Calculated properties

PET-MAD-S 1.6 (machine-learned potential) gives IrCuZnGa (space group No. 119) a formation enthalpy of -0.32 eV per atom.
Measurements on unstrained ZnP2 (P41212) find a volume of 19.99 Å³/atom (diffraction). GGA-PBEsol predicts that ZnP₂ (zinc diphosphide) (space group No. 160) (under biaxial strain of +0.5% in the (112̄0) plane) has a V/N of 15.5 A^3/atom.
PET-MAD-S 1.6 (machine-learned potential) predicts that CaCdCu4O6 (space group Pmm2) (-0.5% biaxial strain in the (001) plane) has a strain energy Es of 0.377 meV atom⁻¹ and an average in-plane stress (tensile positive) of -1.005 GPa.
HSE06 gives VO (vanadium(II) oxide) (space group No. 166) (relaxed from R3̄m) a density of electronic states g(E) within roughly 0.4 eV on either side of the Fermi level of 0.488 states/eV per atom.
r²SCAN gives Cs₂FeF₅ (space group No. 123) a maximum local spin moment of 4.122 μ_B.
Experiment gives Au3Cu (phase not stated) a formation enthalpy of -16.1 kJ/mol (298 K). HSE06 gives Au₃Cu (space group No. 139) a formation enthalpy of -0.04 eV per atom.
PET-OMat-S (machine-learned potential) predicts that Y₃MnFeSb₃O₁₄ (space group No. 166) (remark: without LO-TO splitting) has a highest-frequency Γ mode without LO–TO splitting of 760 cm-1.
HSE06+D3 gives Al2GaS3 (space group C2/m) a calculated smallest valence-to-conduction band gap at the same k-point of 2.808 eV.
GGA-PBEsol predicts that Y₂S₂Te (space group No. 139) has a formation enthalpy of -1.64 eV per atom.
PBEsol0 predicts that Be₂ZnCd₂SSe₄ (space group No. 1) (Cm atomic arrangement with 42% mixed pairs) has a calculated band gap Eg of 3.09 eV.
HSE06 gives Zr3Ir2RhIn3 (space group P-62m) a V/N of 18.6 A^3/atom.
LDA predicts that Ta₂Nb₇ (space group No. 12) (6 GPa) has a density of electronic states g(E) within roughly 0.2 eV on either side of the Fermi level of 1.409 states/eV per atom.